rhombohedral cadmium metastannate (space group R3c)
functional: PBEsol+D3
calculated energy band gap: 0.54 eV
measured: CdSnO3 (perovskite): band gap 3.0 eV

tetragonal YNb2Ru3 (1 1 0) (space group P4/mmm), thickness t = 8.9 Å
functional: HSE
calculated energy band gap: 0.00 eV

tetragonal Ta5Nb2 (1 0 1) (space group I4/mmm), thickness t = 9.7 Å
functional: r²SCAN
electronic density of states near the Fermi level (within about 0.2 eV): 1.005 states/eV per atom

hexagonal Hf3PdCu2Zn3 (space group P-62m)
functional: PBEsol+DMFT
calculated energy band gap: 0.00 eV

rhombohedral Ca2LaFeO6 (space group R-3), neutral hydrogen interstitial defect, supercell of 40 atoms
functional: r²SCAN
remark: not the ground state
max. displacement of host atoms: 0.828 Å

orthorhombic Sr2Ag4BiSb3 (space group C222), gallium replacing antimony (4-fold site), 1-in-9 replacement
functional: r²SCAN
electronic density of states near the Fermi level (within about 0.4 eV): 0.267 states/eV per atom

Nb8Mo (space group I4/mmm)
functional: GGA-PBEsol
lowest zone-center optical phonon frequency (negative if imaginary): 118.4 1/cm

LaRhGe (space group I41md), (110) surface, 12.2 Å film
functional: r²SCAN
surface energy: 1.12 J/m²

monoclinic Au9Cu (space group P2/m)
functional: r²SCAN
ρ: 17.93 g/cm^3
⟨dNN⟩: 2.753 Å
a-axis lattice constant: 7.407 Å
b lattice parameter: 2.970 Å
cell parameter along the c axis: 7.745 Å
∠(a, c) of the conventional cell: 93.27 degrees

Cu3Au-type Ni3Sn, sodium replacing tin, 1-in-8 replacement
functional: PET-OMat-S (machine-learned potential)
substitution energy: 2.74 eV

orthorhombic Ag5RhCo6Al4 (space group Fmm2)
functional: PET-OMat-S (machine-learned potential)
θD^el: 303.4 K

perovskite lanthanum scandate, hafnium replacing scandium, 1-in-8 replacement
functional: HSE
calculated maximum gap around the Fermi energy: 5.686 eV
calculated energy gap between occupied and unoccupied states: 0.000 eV
measured: undoped LaScO3 (Pnma): band gap 6.0 eV (onset of optical conductivity)

orthorhombic Ni2InTe (space group Pbcm)
functional: PET-OMat-S (machine-learned potential)
remark: without LO-TO splitting
highest-frequency Γ mode without LO–TO splitting: 247 1/cm

C15 LaIr2
functional: LDA
remark: doubtful: it includes the strain energy of another functional's geometry
ΔHf: -0.67 eV atom⁻¹

orthorhombic Zr2MoGe6 (0 0 1) (space group C222), thickness t = 6.9 Å
functional: r²SCAN
calculated energy band gap: 0.00 eV

SrCa2Mg2Ga2 (space group R-3m), (11-20) surface, 4.8 Å film
functional: GGA-PBEsol
calculated energy band gap: 0.00 eV

wurtzite-stannite Ag2HgSnS4
functional: HSE
calculated maximum gap around the Fermi energy: 1.028 eV
calculated energy gap between occupied and unoccupied states: 1.028 eV
measured: band gap 1.32 eV (wurtzite-stannite)

cubic Rh2NiAl (1 1 0) (space group Fm-3m), thickness t = 4.2 Å
functional: HSE
work function Φ: 4.74 eV

orthorhombic Ba3SiCl2 (1 0 0) (space group Immm), thickness t = 9.4 Å
functional: HSEsol
ionization potential: 2.25 eV

InGaAl3P5 (space group Cm), neutral P vacancy (site 4 of 5), 30-atom cell, from the pure elements
functional: mBEEF
remark: doubtful: it includes the strain energy of another functional's geometry
defect formation enthalpy ΔHf: 4.86 eV

Mo2Rh2Pt5 (space group C2/m), (100) surface, 12.4 Å film
functional: GGA-PBEsol
surface energy: 2.52 J/m²

monoclinic TiPt3S3Se5 (space group Cm), tellurium replacing selenium (site 5 of 5), 1-in-10 replacement
functional: HSE06+D3(BJ)
calculated energy gap between occupied and unoccupied states: 0.101 eV

ScGaN2 (space group C2/m), neutral Ga vacancy, 32-atom cell, from the pure elements
functional: rev-vdW-DF2
remark: doubtful: it includes the strain energy of another functional's geometry
defect formation enthalpy ΔHf: 4.91 eV

orthorhombic Co3Ni3Si4 (space group Pmm2), gold replacing nickel (next to 2 Co, 3 Ni and 6 Si), 1-in-12 replacement
functional: LDA
remark: doubtful: it includes the strain energy of another functional's geometry
substitution energy: 1.03 eV